Computed values

When PbTi4O9 (space group C2, no. 5) (on the lattice of PbGe4O9) is calculated with HSE06, the calculated Eg (direct) is 4.288 eV.

When hexagonal β-CuCNS (-1.6% uniaxial strain along [1-100]) is calculated with PBEsol, the calculated Eg (direct) is 2.303 eV. As measured, CuCNS (rhombohedral beta-CuCNS, R3m) has a smallest direct gap of 3.84 eV (film, UV-vis absorption).

We ran DD-r²SCANH on ordered Sc0.25Al0.75N (space group R3m, no. 160) (-2.25% biaxial strain in the (11-20) plane, other dimensions held) and found that its calculated Eg (direct) is 5.112 eV.

When CH2ClI (space group Pna21) (+0.5% biaxial strain in the (001) plane) is calculated with HSE06+D3(BJ), the calculated Eg (direct) is 4.721 eV and the hole effective mass mh* harmonically averaged over directions is 2.622 m_0.

When PbHg2S3 (space group P3m1) is calculated with LDA, the calculated Eg (direct) is 0.423 eV.

We ran BEEF-vdW on KAgPbSe2 (space group P2/c, no. 13) and found that its calculated Eg (direct) is 2.038 eV.

When HfFe2Ge (space group Fm-3m, no. 225) is calculated with M06-SX, the calculated Eg (direct) is 2.358 eV and the hole effective mass mh* harmonically averaged over directions is 0.316 m_0.

When cubic trisilicon tetranitride (-0.8% uniaxial strain along [110]) is calculated with HSE06, the calculated Eg (direct) is 4.752 eV, the hole effective mass mh* harmonically averaged over directions is 0.712 m_0, the strain energy Es is 1.155 meV atom⁻¹ and the applied uniaxial stress (σ > 0 for tension) is -5.537 GPa. Experimentally, unstrained Si3N4 (c (cubic), Fd-3m) has a band gap of 4.8 eV.

We ran CAM-B3LYP on C9H7As3 (space group P-1, no. 2) (at 4 GPa) and found that its calculated Eg (direct) is 3.497 eV.

When TiSn3S8 (space group R-3m, no. 166) is calculated with PBEsol0, the calculated Eg (direct) is 2.114 eV.

When cubic perovskite potassium niobium oxide is calculated with HSE06, the calculated Eg (direct) is 3.581 eV.

When C20H24N4O10 (space group P-1, no. 2) is calculated with r²SCAN+D3(BJ) (remark: doubtful: the cell isn't fully relaxed), the calculated Eg (direct) is 1.828 eV.

When CZGS (space group Ama2, no. 40) (-2% biaxial strain in the (001) plane) is calculated with HSE06 (remark: doubtful: the cell may not be fully relaxed), the calculated Eg (direct) is 1.530 eV, the median optical transition energy is 6.795 eV, the strain energy Es is 7.205 meV atom⁻¹ and the mean biaxial stress (tension positive) is -2.347 GPa. Experimentally, unstrained Cu2ZnGeS4 (Pmn21) has a smallest direct gap of 2.38 eV (300 K, electrolyte electroreflectance).

When AuSbTe (space group C2/c, no. 15) is calculated with evGW0@r²SCAN, the calculated Eg (direct) is 0.982 eV.

We ran r²SCAN+rVV10 on ordered Cd0.75Zn0.25S0.5Te0.5 (space group R3m, no. 160) and found that its calculated Eg (direct) is 0.506 eV.

We ran HSE06 on Pb4Cd2TeSSe4 (space group C2) and found that its calculated Eg (direct) is 1.137 eV.

We ran HSE06 on ordered AlGaS2.5Se0.5 (space group C2, no. 5) (+1.5% biaxial strain in the (001) plane, other dimensions held) and found that its calculated Eg (direct) is 2.125 eV, its hole effective mass mh* harmonically averaged over directions is 0.636 m_0 and its mean biaxial stress (tension positive) is 3.453 GPa.

We ran PBEsol on chalcopyrite cadmium silicon diarsenide (+2% uniaxial strain along [001]) and found that its calculated Eg (direct) is 0.598 eV. In the lab, unstrained CdSiAs2 (chalcopyrite, I-42d) shows a band gap of 1.55 eV (at Γ).

When CdHfF6 (space group R-3) is calculated with vdW-DF-cx, the calculated Eg (direct) is 6.086 eV.

When thiourea (thiocarbamide) phase VI (at 1.5 GPa) is calculated with HISS, the calculated Eg (direct) is 4.901 eV and the hole effective mass mh* harmonically averaged over directions is 1.604 m_0.

When silicon dioxide (space group P6222, no. 180) (+1.6% uniaxial strain along [0001]) is calculated with HSE06@PBE, the calculated Eg (direct) is 7.645 eV. When unstrained SiO2 (P42/mnm) is measured, the optical gap is 8.75 eV (single crystal, 290 K, optical absorption threshold).

We ran DD-r²SCANH on C10F8 (space group P21/c) and found that its calculated Eg (direct) is 5.886 eV.

We ran HSEsol on C16H4Br4N4 (space group P-1, no. 2) (+3.6% biaxial strain in the (100) plane) and found that its calculated Eg (direct) is 2.398 eV and its hole effective mass mh* harmonically averaged over directions is 2.006 m_0.

When MgSn5O6 (space group P4mm, no. 99) is calculated with r²SCAN+rVV10, the calculated Eg (direct) is 1.594 eV.